Simulation summary

PET-OMat-S (machine-learned potential) run on A15 Nb3Si finished: Hill-averaged shear modulus GH = 58.06 GPa, VRH Young's modulus = 156.7 GPa, C11 = 235.8 GPa, C12 = 141.8 GPa, C44 = 66.85 GPa, νH = 0.349
PET-OMAD-S (machine-learned potential) run on MgCdSe2 [P3m1] finished: Hill-averaged shear modulus GH = 12.60 GPa, VRH Young's modulus = 34.72 GPa, C11 = 65.28 GPa, C12 = 42.17 GPa, C13 = 34.51 GPa, C33 = 73.25 GPa
PET-OMat-S (machine-learned potential) run on Nb4Zn3Ga6Si3 [Pmm2] finished: Hill-averaged shear modulus GH = 71.98 GPa, VRH Young's modulus = 180.9 GPa
MACE-MPA-0 (machine-learned potential) run on MgCuO2 [Amm2] finished: Hill-averaged shear modulus GH = 43.21 GPa, VRH Young's modulus = 114.1 GPa, maximum zone-centre phonon frequency ω_max of the modelled cell = 534.9 cm-1
WC run on cubic VFeSb, on the lattice of NbFeSb finished: Hill-averaged shear modulus GH = 41.65 GPa, VRH Young's modulus = 101.0 GPa, C11 = 163.9 GPa, C12 = 5.86 GPa, C44 = 26.32 GPa
GFN1-xTB (tight binding) run on Ti4NbN5 [C2/m] finished: Hill-averaged shear modulus GH = 122.2 GPa, VRH Young's modulus = 313.0 GPa, νH = 0.281, longitudinal sound speed in the polycrystalline material = 7.637 km/s, speed of sound (shear waves, polycrystal) = 4.215 km/s, θD from the mean sound velocity = 683.6 K
PBE run on wurtzite GaSb [P63mc] (remark: doubtful) finished: Hill-averaged shear modulus GH = 27.06 GPa, VRH Young's modulus = 67.89 GPa, C11 = 84.96 GPa, C12 = 32.62 GPa, C13 = 19.12 GPa, C33 = 103.0 GPa; vs expt.: GaSb (F-43m): Young's modulus = 85 GPa (polycrystal, 298 K); GaSb (zincblende, F-43m): shear modulus = 35.4 GPa (isotropic polycrystal average)
r2SCAN run on CuPt-ordered InGaAs2 finished: Hill-averaged shear modulus GH = 35.56 GPa, VRH Young's modulus = 89.73 GPa, total-energy difference E − E_P3m1 = -10.41 meV/atom, νH = 0.262, HV (empirical estimate) = 5.369 GPa, longitudinal sound speed in the polycrystalline material = 4.509 km/s
PET-OMat-S (machine-learned potential) run on TiRuNi2Si8 [P2/m] finished: Hill-averaged shear modulus GH = 54.16 GPa, VRH Young's modulus = 143.6 GPa, νH = 0.326, longitudinal sound speed in the polycrystalline material = 6.700 km/s, speed of sound (shear waves, polycrystal) = 3.406 km/s, θD from the mean sound velocity = 465.4 K
LDA run on zinc-blende GaAs [F-43m] finished: Hill-averaged shear modulus GH = 45.89 GPa, VRH Young's modulus = 113.9 GPa, C11 = 116.1 GPa, C12 = 51.98 GPa, C44 = 58.34 GPa; vs expt.: shear modulus = 46.6 GPa, Young's modulus = 117 GPa, C11 = 118.77 GPa (β-ZnS type, single crystal, 298 K), C12 = 53.2 GPa (zincblende, single crystal, pure), C44 = 59.4 GPa (zincblende, single crystal, pure)
SevenNet-0 (machine-learned potential) run on Au2ScGaS4 [P-3m1] finished: Hill-averaged shear modulus GH = 18.75 GPa, VRH Young's modulus = 50.44 GPa, C11 = 61.88 GPa, C12 = 21.17 GPa, C13 = 51.58 GPa, C33 = 236.2 GPa
PET-OMat-S (machine-learned potential) run on Fe2PtNi [Pmm2] finished: Hill-averaged shear modulus GH = 68.34 GPa, VRH Young's modulus = 180.2 GPa, νH = 0.318, longitudinal sound speed in the polycrystalline material = 4.632 km/s, speed of sound (shear waves, polycrystal) = 2.393 km/s, θD from the mean sound velocity = 341.7 K